Simulation summary

HSE06 predicts that the neutral calcium vacancy (V$_{Ca}$) in orthorhombic Ca$_2$SnS$_4$ in Pbam, #55 (supercell of 28 atoms) has a calculated largest energy gap near the Fermi level of 1.148 eV, a calculated occupied-unoccupied gap of 0.000 eV, a total magnetization of the cell of 1.999 Bohr magnetons and a max. atomic spin moment m$_s$ of 0.212 Bohr magnetons. In experiments on undoped Ca2SnS4 (orthorhombic), the band gap is 2.32 eV.
HSE06 gives the neutral oxygen self-interstitial (O$_{i}$) in orthorhombic YSO in Cmce, #64 (supercell of 36 atoms) a maximum displacement of a host atom from its unrelaxed position of 0.467 Å.
HISS predicts that the (001) facet of monoclinic TaPd$_3$ in P2$_1$/m, #11 (9.0 Å thick film) has a work function φ of 4.74 eV.
optB88-vdW predicts that the (100) surface of ScAuAg in P4/nmm (3.5 Å film) has a work function φ of 4.36 eV.
r2SCAN predicts that a neutral Ga vacancy in Sr2AgGa in P4/mmm (32-atom cell, from the pure elements) has a formation energy of 0.68 eV.
BEEF-vdW gives the (11$\bar{2}$0) facet of rhombohedral MgCd$_4$Se$_2$Te$_3$ in R3m, #160 (8.9 Å thick film) an ionization potential of 5.76 eV.
MGGAC predicts that the (110) facet of tetragonal Pt$_5$Al in P4/mmm, #123 (9.8 Å thick film) has a density of states N(E) averaged over approximately E$_F$ ± 0.2 eV of 0.858 states/eV per atom.
PBEsol predicts that the (010) facet of orthorhombic AgHgSI in P2$_1$2$_1$2$_1$, #19 (11.3 Å thick film) has an E$_{vac}$ − E$_{CBM}$ of 4.20 eV.
rev-vdW-DF2 predicts that Sc2Te5S in Cm (remark: doubtful) has a density of states N(E) averaged over approximately E$_F$ ± 0.4 eV of 0.305 states/eV per atom.
PBEsol gives the (001) facet of orthorhombic AuAg in Imma, #74 (10.1 Å thick film) (remark: doubtful) a density of states N(E) averaged over approximately E$_F$ ± 0.2 eV of 0.254 states/eV per atom.
r²SCAN+D3(BJ) gives monoclinic Sb$_4$S$_3$Se$_3$ in P2$_1$/m, #11 an a-axis lattice constant of 11.31 Å, a cell parameter along the b axis of 3.903 Å and a lattice parameter c of 11.70 Å.
PET-OMat-S (machine-learned potential) predicts that rhombohedral Ag$_2$Cu$_7$ in R$\bar{3}$, #148 has a Hill-averaged shear modulus G$_H$ of 33.97 GPa, an E$_{VRH}$ of 93.45 GPa, a single-crystal elastic constant C11 of 183.2 GPa, a single-crystal elastic constant C12 of 102.5 GPa, a single-crystal elastic constant C13 of 88.71 GPa and a single-crystal elastic constant C33 of 199.4 GPa.
PBEsol gives cadmium at the gold position (Cd$_{Au}$) (site 2 of 5) in monoclinic TiAu$_9$ in C2/m, #12 (1 out of 27) a density of states N(E) averaged over approximately E$_F$ ± 0.4 eV of 0.436 states/eV per atom.
r2SCAN predicts that the (110) facet of cubic ZrAuIn in F$\bar{4}$3m, #216 (11.3 Å thick film) has a work function φ of 4.13 eV.
optB88-vdW gives the neutral arsenic vacancy (V$_{As}$) (site 2 of 4) in tetragonal In$_6$GaAs$_7$ in I$\bar{4}$m2, #119 (28-atom supercell, elemental reference states) (remark: doubtful: it includes the strain energy of another functional's geometry) a formation energy of 2.03 eV.
r2SCAN predicts that the (100) surface of TiNb2Ga2 in P4/mbm (13.6 Å film) has a surface energy γ of 2.64 J/m².
TASK gives the (101) surface of Ag2CdI4 in I-42m (17.0 Å film) an E$_{vac}$ − E$_{CBM}$ of 2.91 eV.
LDA gives a neutral aluminum antisite on the molybdenum site (Al$_{Mo}$) in cubic WMo$_2$Al in Fm$\bar{3}$m, #225 (supercell of 32 atoms) a density of states N(E) averaged over approximately E$_F$ ± 0.4 eV of 0.866 states/eV per atom.
r2SCAN gives the neutral arsenic vacancy (V$_{As}$) in rhombohedral Ca$_2$Rh$_3$As in R$\bar{3}$m, #166 (supercell of 24 atoms) a density of states N(E) averaged over approximately E$_F$ ± 0.4 eV of 0.545 states/eV per atom.
r²SCAN+SOC predicts that tetragonal Sr$_2$PtZn$_3$Ga$_4$ in P$\bar{4}$m2, #115 has a density of states N(E) averaged over approximately E$_F$ ± 0.4 eV of 0.413 states/eV per atom.
PBEsol predicts that the (100) surface of BaAgBi in P4/nmm (5.0 Å film) has a work function φ of 2.78 eV.
HSE06 predicts that the neutral cobalt vacancy (V$_{Co}$) (site 2 of 5) in orthorhombic NbWRuCo$_5$ in Pmm2, #25 (supercell of 32 atoms) has a density of states N(E) averaged over approximately E$_F$ ± 0.4 eV of 0.367 states/eV per atom.
r2SCAN gives the (101) facet of tetragonal Nb$_4$GaSb$_2$ in I4/mcm, #140 (11.2 Å thick film) a mean nearest-neighbour distance of 2.684 Å, a film thickness measured between the outermost atomic centers of 10.07 Å and a minimum atomic pair distance r$_{min}$ of 2.522 Å.
PET-MAD-S 1.6 (machine-learned potential) gives monoclinic Li$_3$LaAgAu$_3$ in Cm, #8 a cell volume per atom of 18.7 Å³ per atom.
r²SCAN+D4 gives antimony at the selenium position (Sb$_{Se}$) (14-fold site) in monoclinic La$_4$N$_2$Se$_3$ in C2/c, #15 (1 out of 12) a calculated largest energy gap near the Fermi level of 0.897 eV and a calculated occupied-unoccupied gap of 0.365 eV.
r²SCAN+D4 predicts that fluorine at the nitrogen position (F$_{N}$) (site 2 of 2) in rhombohedral Al$_8$C$_3$N$_4$ in R$\bar{3}$m, #166 (1 out of 12) has a ΔE$_{sub}$ of 0.65 eV.
r2SCAN predicts that a (110)-oriented film of Ca$_3$Pd$_2$Au (film thickness ~7 Å) has a work function φ of 3.13 eV.
LDA predicts that the (100) surface of CaSnO3 in Pnma (11.4 Å film) has an ionization potential of 6.56 eV. Measurements on CaSnO3 (Pnma) find an ionisation energy of 8.207 eV (film, 17 nm, in situ UPS).
HSE06 gives orthorhombic Ti$_2$V$_{10}$Cr$_3$Mo in Pmmm, #47 an E$_{form}$ of 0.24 eV/atom.
rev-vdW-DF2 predicts that a nanosheet of trigonal Ge$_2$Sb$_2$Se$_5$ in P$\bar{3}$m1, #164 (2L) has a cleaving energy of 0.32 J/m².
PBEsol predicts that monoclinic Ca$_2$Cu$_8$Al$_{15}$Pb in C2, #5 has a density of states N(E) averaged over approximately E$_F$ ± 0.4 eV of 0.259 states/eV per atom.
HSE06 gives carbon at the phosphorus position (C$_{P}$) in monoclinic Sr$_4$PSe$_2$ in P2$_1$/m, #11 (1 out of 4) a density of states N(E) averaged over approximately E$_F$ ± 0.4 eV of 0.314 states/eV per atom.